DFT results

| Formula | Space group | Case | Theory | Remark | Result | expt. |
|---|---|---|---|---|---|---|
| Co-Rh compound Co2Rh | P6_3/mmc | (10-12) surface plane | DFT (r2SCAN) | - | surface energy 2.45 J/m² | - |
| Cu3O4 (copper oxide) | P2_1/c | - | r²SCAN+U | - | density 6.01 g/cm³; energy above competing phases 79 meV/atom | - |
| CoPd5Te4 (cobalt palladium telluride) | C2 | - | DFT (r2SCAN) | - | largest atomic moment 1.46 μB; magnetisation 0.00 T; size of the spin polarisation at Fermi level 0.00 %; lead of parallel spins over the best other order -4 meV per magnetic atom | - |
| CuCoIn2Se5 (copper cobalt indium selenide) | Pc | - | r²SCAN+rVV10 | - | density 5.72 g/cm³; energy above competing phases 57 meV/atom; cohesive energy 3.57 eV/atom; states at Fermi level 0.37 per eV per atom | - |
| FeSbO3 | R3m | - | r²SCAN+U+rVV10 | - | density 5.77 g/cm³; energy above competing phases 73 meV/atom | - |
| Sr3FeSbO7 | I4mm | - | r²SCAN+U | - | shear modulus 70 GPa; Young's modulus 175 GPa | - |
| AlPO4 | P2221 | - | DFT (r2SCAN) | - | electronic permittivity by r2SCAN 2.28 | AlPO4 (P3221): electronic permittivity = 2.35 (along c, optical value quoted from Weber's handbook) |
| Ho2Mn2Fe2Si2CN | C2/m | - | DFT (r2SCAN) | 4f moments left out | largest atomic moment 2.65 μB; magnetisation 0.00 T; size of the spin polarisation at Fermi level 0.00 %; lead of parallel spins over the best other order -99 meV per magnetic atom | - |
| LiMnFeIrPt2 | P4/mmm | - | DFT (r2SCAN) | the magnetic order is undecided | largest atomic moment 3.63 μB; magnetisation 0.53 T; size of the spin polarisation at Fermi level 9 %; lead of parallel spins over the best other order -119 meV per magnetic atom | - |
| La-Al compound LaAl2 | P4_2/mmc | - | DFT (r2SCAN) | - | net moment 0.00 μB per atom | - |
| Mg2NBr | R-3m | - | the relaxation of a second structure type (r²SCAN) | - | calculated change of the functional's gap to the chalcopyrite form -0.30 eV; change of volume to the chalcopyrite form 25.5 % | - |
| BiFeInTe4 (bismuth iron indium telluride) | Pc | - | r²SCAN+rVV10 | - | energy of formation -0.23 eV per atom | - |
| ScMoSbO6 | Pc | - | r²SCAN+rVV10 | - | energy of formation -2.42 eV per atom | - |
| Fe3OsO7 | P-1 | - | r²SCAN+U | - | net moment 0.18 μB per atom | - |
| Zr2GeN4 | Cmce | - | DFT (r2SCAN) | - | density 5.75 g/cm³; cohesive energy 6.15 eV/atom | - |
| SrRh2Se4 (strontium rhodium selenide) | Pmmn | - | DFT (r2SCAN) | - | density 5.97 g/cm³; energy above competing phases 60 meV/atom; cohesive energy 4.24 eV/atom | - |
| Nb4Fe4CoSb4 (niobium iron cobalt antimonide) | P-43m | (221) surface plane | r²SCAN+rVV10 | - | surface energy 1.97 J/m² | - |
| TiMnH (titanium manganese hydride) | P4/nmm | - | DFT (r2SCAN) | - | shear modulus 68 GPa; Young's modulus 166 GPa | - |
| AgCoF5 | C2/c | - | r²SCAN+U+rVV10 | - | bulk modulus 41 GPa | - |
| BaV4O10·4H2O | P-1 | - | r²SCAN+U | - | net moment 0.00 μB per atom | - |
| LiPt2Al | P21 | - | the RPA on a reaction (on r²SCAN's orbitals, with some energies from r²SCAN) | from its rivals | energy given off on taking up N2 by the RPA 1.68 eV per molecule | - |
| Mn-Ir-Al compound Mn2Ir2Al | I4/mmm | - | DFT (r2SCAN) | - | gain of a non-collinear order over the lowest collinear one 5.1 meV per magnetic atom; gain of a non-collinear order with the crystal held 3.8 meV per magnetic atom; gain of a non-coplanar order over the lowest flat or collinear one 0.0 meV per magnetic atom; gain of the lowest order found, collinear or not, over the try's own 5.1 meV per magnetic atom; angle between the nearest spins that lie on no one line 121 °; net moment per magnetic atom with spins free to turn 0.00 μB | - |
| La-Fe-Tl compound La3FeTl | P6_3/mmc | - | DFT (r2SCAN) | - | net moment 0.07 μB per atom | - |
| Mg2(CH2O2N)(BO3) | C2 | - | r²SCAN+rVV10 | - | bulk modulus 33 GPa | - |